Simulation summary

Formula & Symmetry & Theory & Result & expt. \\
\hline
Ca2AgZn2 & C2/c & DFT (r2SCAN) & partial DOS of Ca 3d states at E$_{F}$ per eV and Ca atom 0.75; partial DOS of Ag 4d states at E$_{F}$ per eV and Ag atom 0.038; partial DOS of Zn 3d states at E$_{F}$ per eV and Zn atom 0.007 & - \\
tetragonal Pt$_{3}$PdCa$_{2}$Si$_{4}$ & P-4m2, #115 & DFT (r2SCAN) & spectral extent of optical hyperbolicity 0.07 eV; interband ε$_{2}$ averaged over 800–2500 nm 45 & - \\
monoclinic C$_{12}$H$_{6}$Cl$_{4}$ & C2/c, #15 & r2SCAN+rVV10 & volume 12.6 Å^3/atom & volume = 13.50 Å³/atom (296 K, diffraction) \\
orthorhombic Cu$_{2}$Ir$_{2}$Y$_{3}$Si$_{4}$ & Immm, #71 & DFT (r2SCAN) & ρλ product along the least favorable axis 17.2 ×10⁻¹⁶ Ω m² & - \\
Ba2CaPt7Al2 & R-3m & DFT (r2SCAN) & number of electrons in occupied 5p states per Ba atom 6.0; Ba 5p-band center vs. E$_{F}$ (occupied states) -13.41 eV; number of electrons in occupied 5d states per Pt atom 9.2; Pt 5d-band center vs. E$_{F}$ (occupied states) -3.24 eV; number of electrons in occupied 3p states per Al atom 2.3; Al 3p-band center vs. E$_{F}$ (occupied states) -4.28 eV & - \\
monoclinic Pd$_{2}$Sr$_{8}$P & C2/m, #12 & r2SCAN+rVV10 & average volume of strontium atoms by Bader partitioning 36.0 Å³; average volume of palladium atoms by Bader partitioning 61.0 Å³; average volume of phosphorus atoms by Bader partitioning 45.3 Å³ & - \\
orthorhombic CrAlF$_{5}$ & Immm, #71 & r2SCAN+U & size of the Cr NMR quadrupolar coupling C$_{Q}$ 26.7 MHz; highest ν$_{NQR}$(Cr) 13.6 MHz & - \\
tetragonal Au$_{3}$Ag & I4/mmm, #139 & DFT (r2SCAN) & Fermi-level DOS including spin-orbit effects 0.26 per eV per atom & - \\
hexagonal GaFeNd$_{3}$S$_{7}$ & P6$_{3}$, #173 & DFT (r2SCAN) & E$_{form}$ -1.77 eV atom⁻¹ & - \\
monoclinic alite (Ca$_{3}$SiO$_{5}$) & Cm, #8 & r2SCAN + spin-orbit coupling & SOC-corrected r2SCAN band gap 4.49 eV & - \\
tetragonal BiSnLa$_{6}$ & P4/mmm, #123 & DFT (r2SCAN) & density of electronic states at ε$_{F}$ 1.31 per eV per atom & - \\
Ti2BiS & R3m & DFT (r2SCAN) & size of the S NMR quadrupolar coupling C$_{Q}$ 2.07 MHz; highest ν$_{NQR}$(S) 1.04 MHz & - \\
monoclinic K$_{4}$FrH$_{5}$ & C2/m, #12 & r2SCAN+rVV10 & hole effective mass along a 0.93 m₀; hole mass along the b-axis 1.6 m₀; hole effective mass m$_{h}$* normal to the (001) plane 8.8 m₀ & - \\
monoclinic BiTeO$_{3}$I & P2$_{1}$/c, #14 & r2SCAN+rVV10 & E$_{form}$ -1.11 eV atom⁻¹ & - \\
monoclinic PtPdBa$_{4}$Cl$_{2}$ & P2/m, #10 & r2SCAN+rVV10 & average volume of barium atoms by Bader partitioning 29.7 Å³; average volume of palladium atoms by Bader partitioning 39.4 Å³; average volume of platinum atoms by Bader partitioning 40.6 Å³; average volume of chlorine atoms by Bader partitioning 35.8 Å³ & - \\
ZrTiIr₂Bi₂ & Pm & r2SCAN shifted to the HSE06 gap & static index of refraction (electronic only) 4.15; electronic dielectric constant 17.2; real part of the complex refractive index at 589 nm 5.35; long-wavelength birefringence 0.010; birefringence at a wavelength of 589 nm 0.065; lowest photon energy with direct absorption coefficient α$_{dir}$ ≥ 1 μm⁻¹ 1.15 eV & - \\